Computed values

Compound & Space group & Case & experimental value & Theory & Result \\
\hline
Ga$_4$SnS$_7$ & Pc & - & - & LDA & formation energy per atom -0.67 eV per atom \\
alpha-Cr$_2$O$_3$ & - & - & C33 362 GPa (eskolaite, 298 K), C44 159 GPa (eskolaite, 298 K) & PBE & elastic stiffness coefficient c$_{33}$ 324 GPa; elastic stiffness coefficient c$_{44}$ 141 GPa; elastic stiffness coefficient c$_{66}$ 89.3 GPa \\
CsYHgSe$_3$ & Cmcm & - & volume 30.65 Å³/atom (153 K, diffraction) & HSE06 & average volume per atom 32.2 Å3/atom \\
Sr-åkermanite (Sr$_2$MgSi$_2$O$_7$) & - & on the r2SCAN structure & optical gap 7.0 eV (roughly, between 10 K and room temperature, from the excitation spectra of Eu²⁺) & QSGW & theoretical E$_g$ 9.39 eV \\